r2SCAN+rVV10 run on CaMgSeTe [P63mc, #186] finished: formation energy = -1.64 eV per atom
r2SCAN+rVV10 run on Cs2Se4Te [C2/m, #12] finished: density = 4.79 g/cm³, energy above competing phases = -15 meV/atom, cohesive energy = 2.90 eV/atom
DFT-r2SCAN run on GaPtSi [R-3m, #166] finished: volume = 16.6 Å³ per atom
r2SCAN+rVV10 run on AlBaIn3Te7 [Pc, #7] finished: magnetic moment = 0.00 μB per atom
DFT-r2SCAN run on CsSb2V2 [C2/m, #12] finished: formation energy = -0.32 eV per atom
HSE06+D3 run on indium sulfide [Cc, #9] finished: calculated band gap = 2.17 eV; vs expt.: In2S3 (I41/amd): band gap = 2.12 eV (powder, optical characterisation)
r2SCAN+U run on FeHfO3 [Pnma, #62] finished: largest atomic moment = 3.37 μB, magnetisation = 0.00 T, lead of parallel spins over the best other order = -43 meV per magnetic atom
r2SCAN+rVV10 run on B3LaN4 [P-62c, #190] finished: volume = 9.1 Å³ per atom